LiB2PO6 in C2/c / r2SCAN meta-GGA / mean atomic volume: 8.8 Å^3/atom
orthorhombic Fe6CrB2 in No. 71 / r2SCAN meta-GGA / mean atomic volume: 10.2 Å^3/atom
monoclinic Cr7Zr6 in No. 12 / r2SCAN meta-GGA / mean atomic volume: 18.2 Å^3/atom
BeGa2S4 in I-42m / r2SCAN meta-GGA / mean atomic volume: 19.3 Å^3/atom
triclinic Zn3NiMg in No. 1 / r2SCAN meta-GGA / mean atomic volume: 14.2 Å^3/atom
tetragonal Sn5Ni5Nb4 in No. 82 / r2SCAN meta-GGA / mean atomic volume: 18.6 Å^3/atom
Mg3Sc2TaN6 in C2/m / r2SCAN meta-GGA / mean atomic volume: 10.8 Å^3/atom
triclinic MnTl2LiI6 in No. 2 / r2SCAN+U+rVV10 / mean atomic volume: 35.4 Å^3/atom
cubic GaNb6Ge in No. 200 / r2SCAN meta-GGA / mean atomic volume: 17.1 Å^3/atom
triclinic NbSbF10 in No. 2 / r2SCAN+rVV10 / mean atomic volume: 14.2 Å^3/atom; vs measured: volume = 15.69 Å³/atom (diffraction)
monoclinic rubidium tellurite (Rb2TeO3) in No. 12 / r2SCAN meta-GGA / mean atomic volume: 23.4 Å^3/atom; vs measured: volume = 22.73 Å³/atom (diffraction)
rhombohedral Ga3Cu3Mg in No. 148 / r2SCAN meta-GGA / mean atomic volume: 15.6 Å^3/atom
trigonal Sn2ScCsCl8 in No. 147 / r2SCAN+rVV10 / mean atomic volume: 29.3 Å^3/atom
LaAuInGa2 in Imm2 / r2SCAN meta-GGA / mean atomic volume: 22.1 Å^3/atom
CoPt3 in P-6m2 / r2SCAN meta-GGA / mean atomic volume: 14.5 Å^3/atom; vs measured: CoPt3 (Pm-3m): volume = 14.06 Å³/atom (diffraction)
monoclinic TiSbS4 in No. 12 / r2SCAN+rVV10 / mean atomic volume: 21.7 Å^3/atom